Computed values

According to AM05, NaHg3 (Pm-3m) (remark: doubtful: the pseudopotential, basis or grid may have caused an error) has a B0 of 73 GPa. At the PET-OMat-S (machine-learned potential) level, ZrMoN2 (R-3m) (at 5 GPa) shows a volume per atom of 10.8 A^3/atom. According to MACE-MPA-0+D3(BJ) (machine-learned potential), CsYCdSe₃ (Cmcm) (+3.6% shear strain between [010] and [001]) has a strain energy per atom of 1.587 meV per atom and a shear stress τ of 0.460 GPa. At the WC level, K₂AgBi (Cmcm) shows a calculated band gap Eg of 0.71 eV. According to HSE06@PBE, CsAgO (I4/mmm) (started as I4/m) has a calculated smallest direct gap of 2.904 eV. At the PBEsol level, Mo₃InTe₃ (P6₃/m) (-0.5% biaxial strain in the (11-20) plane) shows a unit-cell edge length c of 4.540 angstrom, a calculated density of 7.636 g/cm^3, an average nearest-neighbor distance of 2.826 angstrom, a d_min(Te–first shell) of 2.801 angstrom, a maximum first-shell Te–neighbour separation r_max of 2.848 angstrom and an out-of-plane strain ε⊥ for the (11-20) orientation of 0.515 %. In experiments on unstrained Mo3InTe3 (P63/m), c = 4.581 Å. According to rVV10, VZrS₂Te₂ (P-6m2) (on the lattice of WZrS2Te2) has a total magnetic moment per atom of 0.15 μ_B/atom. According to BLYP, L10 NiFe (P4/mmm) has a total magnetic moment per atom of 1.67 μ_B/atom. Experimentally, Fe0.5Ni0.5 (alloy, Fm-3m) has a saturation moment per atom of 1.65 μB (magnetisation). At the r²SCAN level, HfNb₃O₈ (Immm) (+3.6% biaxial strain in the (010) plane, other dimensions held) shows an average nearest-neighbor distance of 2.071 angstrom, a d_min(O–first shell) of 2.031 angstrom and a maximum first-shell O–neighbour separation r_max of 2.225 angstrom. At the PBE level, alpha-LiAlO2 (R-3m) (-1% uniaxial strain along [0001]) shows a strain energy per atom of 0.787 meV per atom and a σ_uniaxial (tensile > 0) of -2.539 GPa. At the SevenNet-l3i5 (machine-learned potential) level, FePtCdPb (P4mm) shows a ΔHf of 0.25 eV per atom. At the LDA level, Pd₂ScHg (Fm-3m) (remark: without LO-TO splitting) shows a highest-frequency Γ mode without LO–TO splitting of 201 cm⁻¹. According to PBEsol, K2NiF4-type Ba₂RuO₄ (I4/mmm) (+2% uniaxial strain along [100], other dimensions held) has a calculated band gap Eg of 0.00 eV. At the PBEsol level, Ta3SnS6 (P63/mcm) (-0.8% biaxial strain in the (11-20) plane) shows an out-of-plane strain ε⊥ for the (11-20) orientation of 0.340 %. According to PBEsol, CuAl (P4/mmm) has a frequency of the lowest Γ-point optical mode (negative values denote imaginary frequencies) of 247.6 cm⁻¹. According to LAK, Ti₂NTe (Pmm2) (on the lattice of Hf2NTe) has a total magnetic moment per atom of 0.26 μ_B/atom. At the PBEsol level, Chevrel-phase LiMo₆Se₈ (-4.5% biaxial strain in the (0001) plane) shows a DOS within ~0.4 eV of EF of 0.499 states/eV per atom, a strain energy per atom of 25.16 meV per atom and an average in-plane normal stress (+ tensile, − compressive) of -4.585 GPa. According to PBEsol, HfZr₂NbO₈ (I-4) has a calculated density of 7.389 g/cm^3, an average nearest-neighbor distance of 2.031 angstrom, a lattice constant a of 5.047 angstrom, a unit-cell edge length c of 10.27 angstrom and a mean distance between the niobium site and the 4 closest atoms of 1.982 angstrom. At the PET-MAD-S 1.6 (machine-learned potential) level, B1 tantalum monocarbide (-2% uniaxial strain along [111]) shows a strain energy per atom of 3.255 meV per atom and a σ_uniaxial (tensile > 0) of -4.593 GPa. According to PBE, a 2D sheet of CaPb₃I₈ (+0.75% biaxial strain in its plane) has a CBM depth below vacuum of 3.79 eV. According to PBEsol, Zr₄CoAu (I422) has a DOS within ~0.2 eV of EF of 1.240 states/eV per atom. According to PBE, dysprosium orthoaluminate (R-3c) has a lattice constant a of 5.313 angstrom, a unit-cell edge length c of 12.78 angstrom, a calculated density of 7.573 g/cm^3 and an average nearest-neighbor distance of 1.979 angstrom. When DyAlO3 (perovskite, Pnma) is measured, the density is 7.702 g/cm³ (from unit-cell volume). At the PET-OMat-S (machine-learned potential) level, VNbO₄ (Cmmm) (+1% biaxial strain in the (001) plane) shows a volume per atom of 11.8 A^3/atom. At the PBEsol level, CoFeNi2 (Pmmm) (remark: not the ground state) shows a DOS within ~0.4 eV of EF of 1.643 states/eV per atom and a highest spin moment of any atom of 2.341 μ_B.